Computed values

Compound; Symmetry; System; Method; Calculated band gap [eV]; experimental value
Hf1 O4 Zr1; No. 88; -; GW (G0W0 from PBE); 5.9; -
SrCaHf2O6; I-42m; -; PBEsol; 4.1; -
10H-silicon carbide; No. 156; -1% [0001] uniaxial strain; HSE06@PBE; 2.9; unstrained SiC (6H, P63mc): band gap 3.0 eV (UV-Vis-NIR transmission)
BiGaSe2Te; R3m; -; PBE+D3; 0.0; -
alpha-cesium tin iodide; No. 221; +2% strain along the [001] axis, no transverse cell relaxation; LDA; 0.4; -
cadmium chloride (CdCl2); No. 225; -; HSE06@PBE; 2.8; CdCl2 (R-3m): band gap 6.4 eV (single crystal, near-normal-incidence reflectance)
Hf1 O6 Pb2 Ti1; No. 25; -; r2SCAN0; 4.5; -
zinc-blende indium phosphide; No. 216; -; GW (G0W0 from PBE); 0.9; band gap 1.35 eV (sphalerite, at Γ)
Ni2 Pt1 Si4 Ti1; No. 6; -; revTPSS; 0.0; -
magnesium hydride (MgH2); No. 74; initially C2/m; GW (G0W0 from LDA); 5.2; -
Cd4 Te5 Zn1; No. 44; -; GLLB-SC; 1.4; Cd0.8Zn0.2Te (alloy, F-43m): optical gap 1.57 eV (300 K, transmission cut-on energy, optical transmission)
potassium phosphide (K3P); No. 194; -; HSE06@PBE; 0.8; -
S4 Ta1 W1; No. 187; +1% biaxial strain in (0001), no Poisson relaxation; optB88-vdW; 0.0; -
In1 Nb1 O2 S2; No. 4; -0.8% isotropic strain within the (001) plane; PBEsol; 1.5; -
In2AlN3; Immm; -; WC; 0.9; -
BiVSe4; P-6m2; -; MS2; 0.0; -